Computed values

Q: What does GGA-PBE give for NbNi3 (space group Pmmn) (-3% biaxial strain in the (001) plane, other dimensions held)?
A: The ⟨dNN⟩ is 2.475 Å, the minimum distance from Nb to its nearest neighbors is 2.484 Å and the longest Nb–neighbour distance in the first coordination sphere is 2.619 Å.

Task: estimate the GGA-PBEsol result for Ba2HfNbO6 (space group P4/mmm).
Answer: lattice constant a 4.112 Å, lattice parameter c 8.248 Å, ρ_calc 7.645 g/cm3 and ⟨dNN⟩ 2.217 Å

Task: estimate the GGA-PBEsol result for ZnTe (space group F-43m) (remark: doubtful).
Answer: static k value 11
In the lab, it shows a static permittivity of 9.67 (sphalerite).

Task: estimate the GGA-PBEsol result for hexagonal Pd2Si (under 7.5 GPa).
Answer: average volume per atom 13 Å³/atom
Experiment gives Pd2Si (P-62m) at ambient pressure a volume of 13.94 Å³/atom (diffraction).

Q: What does GGA-PBE give for MnFe3 (space group P-6m2) (remark: doubtful: it includes the strain energy of another functional's geometry)?
A: The E_form is 0.1 eV per atom.

Task: estimate the optB88-vdW result for Mo4Se7Te (space group Cm) (remark: without LO-TO splitting).
Answer: highest-frequency Γ mode without LO–TO splitting 320 cm^-1

Q: What does PET-OMAD-S (machine-learned potential) give for Ga4SbP3As2 (space group Cm)?
A: The softest optical mode frequency at q = 0 (negative if unstable) is 37.35 cm^-1.

Q: What does r²SCAN give for HfN3NbTi (space group P3m1)?
A: The N(E) within ~0.2 eV of EF is 0.361 states/eV per atom.

Task: estimate the r²SCAN+rVV10 result for tetragonal BaO3Ti.
Answer: E_form -3.5 eV per atom
In experiments on it, the formation enthalpy is -1660 kJ/mol (298 K, Barin's thermochemical tables).

Q: What does DFT-LDA give for CN3Nb2Ti2 (space group Pmmm) (under biaxial strain of +2% in the (100) plane, other dimensions fixed) (remark: doubtful: the k-mesh, or the interpolation on it, may be too coarse)?
A: The N(E) within ~0.2 eV of EF is 0.412 states/eV per atom.

Task: estimate the PET-OMat-S (machine-learned potential) result for AsCu3S4 (space group Pmn21) (under biaxial strain of +1% in the (001) plane, other dimensions fixed).
Answer: strain energy per atom 2.058 meV per atom and average in-plane stress (tensile positive) 1.746 GPa

Q: What does GGA-PBE give for a sheet of ZrSSe (on the lattice of SnSSe)?
A: The electron affinity is 5.3 eV.

Task: estimate the PBE0@PBE result for Mg2N4SiSn (space group C2) (+2.4% isotropic strain within the (001) plane).
Answer: calculated minimum direct energy gap 3.905 eV

Q: What does HSE06@PBE give for AlInO3 (space group R3c)?
A: The calculated band gap is 3.8 eV.

Q: What does GGA-PBEsol give for a sheet of SnGeSe2 (remark: doubtful)?
A: The IP is 4.8 eV.

Task: estimate the mBJ result for HNaO (space group Pbcm) (+0.75% isotropic strain within the (010) plane) (remark: doubtful).
Answer: mh* (harmonic average over directions) 2.362 mₑ

Q: What does r²SCAN give for INbSb (space group P3m1) (keeping the NbAsI lattice)?
A: The N(E) within ~0.2 eV of EF is 0.679 states/eV per atom and the Fermi velocity averaged over the Fermi surface is 4.300 10⁵ m/s.

Q: What does MACE-MPA-0 (machine-learned potential) give for Sr2RuSnO6 (space group P4/mmm)?
A: The incompressibility is 152 GPa.

Task: estimate the DFT-LDA result for AsCoCr (space group P-62m) (remark: not the ground state; doubtful: it includes the strain energy of another functional's geometry).
Answer: E_form -0.1 eV per atom

Q: What does PBE+D3(BJ) give for S2W (space group P63/mmc) (-1.5% strain applied along the [1-100] axis) (remark: without LO-TO splitting)?
A: The highest-frequency Γ mode without LO–TO splitting is 441 cm^-1.
Experimentally, S2W (P63/mmc) has a highest zone-centre phonon of 438 cm⁻¹ (at 300 K, by infrared reflectance, on a pressed pellet).

Q: What does r²SCAN give for calcite CCaO3?
A: The softest optical mode frequency at q = 0 (negative if unstable) is 96.80 cm^-1, the average electronic part of the relative permittivity is 2.625, the directionally averaged long-wavelength refractive index is 1.620 and the signed birefringence (nε − nω) is -0.171.
Measurements on it find an electronic permittivity of 2.17 (along c, infrared reflectance), a refractive index of 1.58 (powder, average over orientations) and a size of the birefringence of 0.17195 (calcite, single crystal).

Q: What does GGA-PBE give for GeSi2O6 (space group C222) (+0.8% biaxial strain in the (001) plane)?
A: The average volume per atom is 15 Å³/atom.

Task: estimate the optB88-vdW result for CoMoO6Sc2 (space group C2/m).
Answer: N(E) within ~0.2 eV of EF 0.597 states/eV per atom, DOS spin polarization near EF 15.42 % and highest spin moment of any atom 1.851 μB

Q: What does GGA-PBE give for Co3Fe2GaY5 (space group Cmcm)?
A: The E_form is -0.2 eV per atom.